PET-OMat-S (machine-learned potential) gives TaNiP (space group P-6m2, hexagonal) (remark: without LO-TO splitting) a highest zone-center phonon of 493 cm-1.
DFT-HSE06 gives ZrCoSi$_2$ (space group R-3m, rhombohedral) (remark: without LO-TO splitting) a highest zone-center phonon of 410 cm-1.
DFT-HSE06 predicts that B19 WIr (space group Pmma) (-2.25% biaxial strain in the (010) plane) (remark: without LO-TO splitting) has a highest zone-center phonon of 214 cm-1.
DFT-PBEsol gives In$_5$Zn (space group Cmmm, orthorhombic) (remark: without LO-TO splitting) a highest zone-center phonon of 124 cm-1.
DFT-r2SCAN predicts that SrPt3Ga2 (space group P6/mmm) (remark: without LO-TO splitting) has a highest zone-center phonon of 236 cm-1.
DFT-r2SCAN gives Cu10InSn (space group C2/m) (remark: without LO-TO splitting) a highest zone-center phonon of 236 cm-1.
DFT-r2SCAN gives InAlPSb (space group Pmc2$_1$, orthorhombic) (remark: without LO-TO splitting) a highest zone-center phonon of 374 cm-1.
PET-OMat-S (machine-learned potential) predicts that FeNi$_2$Te$_4$ (space group C2/m, monoclinic) (remark: without LO-TO splitting) has a highest zone-center phonon of 197 cm-1.
DFT-PBEsol gives Ag2CdSiSe3Te (space group Cm) (-1.5% biaxial strain in the (100) plane) (remark: without LO-TO splitting) a highest zone-center phonon of 402 cm-1.
DFT-r2SCAN predicts that B8 aluminum arsenide (-2.4% biaxial strain in the (0001) plane) (remark: without LO-TO splitting) has a highest zone-center phonon of 380 cm-1. Experiment gives unstrained AlAs (zinc blende, F-43m) a highest zone-centre phonon of 363 cm⁻¹ (Raman).
DFT-PBEsol predicts that NaInS$_2$ (space group P-3m1, trigonal) (remark: without LO-TO splitting) has a highest zone-center phonon of 284 cm-1. In the lab, NaInS2 (rhombohedral layered, R-3m) shows a highest zone-centre phonon of 293 cm⁻¹ (film, 300 K, Raman).
DFT-PBEsol predicts that MnCoNi$_4$ (space group Pmm2, orthorhombic) (at 20 GPa) (remark: without LO-TO splitting) has a highest zone-center phonon of 343 cm-1.
DFT-HSE06 gives TiV$_5$ (space group C2/m, monoclinic) (remark: doubtful: it relaxed to a cell whose proportions differ from the given one's by over 8%; without LO-TO splitting) a highest zone-center phonon of 275 cm-1.
DFT-r2SCAN gives Hf3In (space group Pm-3n) (at 6 GPa) (remark: without LO-TO splitting) a highest zone-center phonon of 219 cm-1.
DFT-HSE06 gives HfZr$_3$Ni$_2$ (space group P4mm, tetragonal) (remark: without LO-TO splitting) a highest zone-center phonon of 226 cm-1.
rVV10 gives Ag3Ga3S3Te2Se (space group P31m) (on the lattice of In3Ga3S3Te2Se) (remark: doubtful: a control may not isolate what it is meant to, or may not be quite as described; without LO-TO splitting) a highest zone-center phonon of 243 cm-1.
CHGNet 0.3.0 (machine-learned potential) predicts that NiCuSb$_2$ (space group P-3m1, trigonal) (remark: without LO-TO splitting) has a highest zone-center phonon of 171 cm-1.
DFT-r2SCAN predicts that Ca$_2$SnTe$_3$ (space group Immm, orthorhombic) (-2% uniaxial strain along [010]) (remark: without LO-TO splitting) has a highest zone-center phonon of 189 cm-1.
DFT-r2SCAN predicts that CsRbK2ZnP2 (space group R3m) (remark: without LO-TO splitting) has a highest zone-center phonon of 419 cm-1.
MACE-MPA-0 (machine-learned potential) predicts that La2YO3 (space group P-3m1) (remark: without LO-TO splitting) has a highest zone-center phonon of 338 cm-1.
DFT-r2SCAN predicts that Sr$_2$Bi$_2$O$_7$ (space group Imma, orthorhombic) (+1% biaxial strain in the (010) plane, other dimensions held) (remark: without LO-TO splitting) has a highest zone-center phonon of 660 cm-1.
DFT-HSE06 predicts that hcp silver (space group P6$_3$/mmc, hexagonal) (+1% biaxial strain in the (11-20) plane) (remark: without LO-TO splitting) has a highest zone-center phonon of 154 cm-1.
DFT-r2SCAN predicts that HfSeH$_2$ (space group Pmn2$_1$, orthorhombic) (+1% uniaxial strain along [100]) (remark: without LO-TO splitting) has a highest zone-center phonon of 1401 cm-1.
DFT-r2SCAN gives Rb$_2$CdF$_2$Cl$_2$ (space group I4/mmm, tetragonal) (at 3 GPa) (remark: without LO-TO splitting) a highest zone-center phonon of 377 cm-1.
DFT-r2SCAN gives Mg2Cd3S3Se2 (space group R3m) (+1.5% biaxial strain in the (0001) plane) (remark: without LO-TO splitting) a highest zone-center phonon of 358 cm-1.
PET-MAD-S 1.6 (machine-learned potential) gives CdZn4Se4Te (space group Imm2) (remark: without LO-TO splitting) a highest zone-center phonon of 228 cm-1.
DFT-r2SCAN predicts that ScNb$_2$Si (space group P4/mmm, tetragonal) (remark: without LO-TO splitting) has a highest zone-center phonon of 341 cm-1.
DFT-PBEsol gives MgCdPbZnSe$_4$ (space group I-4, tetragonal) (-1% uniaxial strain along [110]) (remark: without LO-TO splitting) a highest zone-center phonon of 265 cm-1.
EAM (force field) predicts that TaPt (space group Pmma, orthorhombic) (+2% uniaxial strain along [001], other dimensions held) (remark: doubtful: it relaxed to a cell whose proportions differ from the given one's by over 8%; without LO-TO splitting) has a highest zone-center phonon of 154 cm-1.
HISS gives titanium monosulfide (TiS) (space group P-62m, hexagonal) (remark: without LO-TO splitting) a highest zone-center phonon of 466 cm-1.
DFT-HSE06 predicts that Hf$_2$MnAu (space group P4/mmm, tetragonal) (on the lattice of Hf2MoAu) (remark: without LO-TO splitting) has a highest zone-center phonon of 220 cm-1.
rVV10 predicts that ruthenium tetroxide (RuO$_4$) (space group I-42m, tetragonal) (at 6 GPa) (remark: without LO-TO splitting) has a highest zone-center phonon of 916 cm-1.